{"formula": "MnRuRhGa", "sg": "R3m, rhombohedral", "case": "at 12 GPa", "xc": "PBEsol+DMFT", "long-time d-shell moment in the paramagnet (maximum over sites) [μB]": 3.238, "max. instantaneous d moment [μB]": 3.476}
{"formula": "orthorhombic ZnGeN2", "case": "-1% uniaxial strain along [001]", "xc": "PBEsol", "hole effective mass (harmonic mean over directions) [m_0]": 0.567, "strain energy per atom [meV/atom]": 1.231, "σ (uniaxial, tension positive) [GPa]": -3.326}
{"formula": "C7H3F2N", "sg": "P21/m", "case": "at 1 GPa", "xc": "HSE06+D3(BJ)", "remark": "without LO-TO splitting", "ω_max(Γ) [1/cm]": 3272}
{"formula": "Nb2Ag", "sg": "P4/nmm, tetragonal", "xc": "r2SCAN", "ρ_calc [g/cm3]": 9.138, "average nearest-neighbour interatomic distance [angstrom]": 2.832, "lattice parameter a [angstrom]": 3.352, "length of lattice vector c [angstrom]": 9.498, "mean distance d_avg of the 14 nearest atoms from the Ag site [angstrom]": 3.030}
{"formula": "PbClI", "sg": "Pnma, orthorhombic", "xc": "r²SCAN+rVV10", "remark": "doubtful", "hole effective mass (harmonic mean over directions) [m_0]": 1.710}
{"formula": "ordered In0.5Ga0.5P0.25As0.75", "sg": "Cc, monoclinic", "case": "P1 order with 58% unlike pairs", "xc": "r2SCAN", "average volume per atom [Å³/atom]": 24.9}
{"formula": "C6H8O4", "sg": "P1, triclinic", "case": "at 3 GPa", "xc": "r²SCAN+D3(BJ)", "average nearest-neighbour interatomic distance [angstrom]": 1.092, "shortest O–neighbor distance in the first coordination shell [angstrom]": 0.974, "longest O bond length in the first coordination shell [angstrom]": 1.437}
{"formula": "HgAs2", "sg": "Pna21, orthorhombic", "xc": "r2SCAN", "remark": "doubtful: two programs disagree under PBEsol", "hole effective mass (harmonic mean over directions) [m_0]": 0.409}
{"formula": "ordered CaPd2As1.5Sb0.5", "sg": "P-4m2, tetragonal", "xc": "HSE12s", "density of states within about 0.2 eV of the Fermi energy [states/eV per atom]": 0.421}
{"formula": "CH8N4O4S", "sg": "P-1", "case": "at 0.5 GPa", "xc": "vdW-DF3-opt1", "calculated VBM–CBM gap [eV]": 5.28}
{"formula": "bcc Nb", "case": "-2% uniaxial strain along [001]", "xc": "SevenNet-l3i5 (machine-learned potential)", "strain energy per atom [meV/atom]": 2.577, "σ (uniaxial, tension positive) [GPa]": -2.239}
{"formula": "α-NbO2", "sg": "I41/a", "xc": "HSE06", "second-order elastic constant C33 [GPa]": 410.4, "second-order elastic constant C44 [GPa]": 95.35, "Hill-averaged Poisson ratio": 0.320, "longitudinal wave speed cL in a polycrystal [km s⁻¹]": 7.953, "transverse wave speed cT in a polycrystalline solid [km s⁻¹]": 4.094, "Debye temperature from elastic wave velocities [K]": 602.6, "measured": "C33 388 GPa (single crystal, 293 K), C44 94 GPa (low-temperature phase (distorted rutile), at low temperature), Poisson's ratio 0.318 (tetragonal, 298 K, Hill average from single-crystal constants, ultrasonic pulse), longitudinal speed of sound 7.877 km/s (tetragonal, 298 K, Hill average from single-crystal constants, ultrasonic pulse), transverse speed of sound 4.041 km/s (tetragonal, 296 K, Hill average from single-crystal constants, ultrasonic pulse), Debye temperature 591 K (single crystal, 295 K, from elastic constants, ultrasonic pulse transit times)"}
{"formula": "CaAgAs", "sg": "P-6m2, hexagonal", "xc": "HSE06", "average volume per atom [Å³/atom]": 23.3, "measured": "CaAgAs (P-62m): volume 21.32 Å³/atom (diffraction)"}
{"formula": "Mg8TiSi3O16", "sg": "Pm, monoclinic", "xc": "PBEsol", "hole effective mass (harmonic mean over directions) [m_0]": 2.094, "median energy of optical transitions [eV]": 10.73}
{"formula": "tetragonal CHN", "case": "at 0.5 GPa", "xc": "HSE06+D3", "calculated Eg (direct) [eV]": 8.660}
{"formula": "Hg2PoTe", "sg": "P4/mmm", "case": "+2% uniaxial strain along [110]", "xc": "r2SCAN", "average volume per atom [Å³/atom]": 29.7}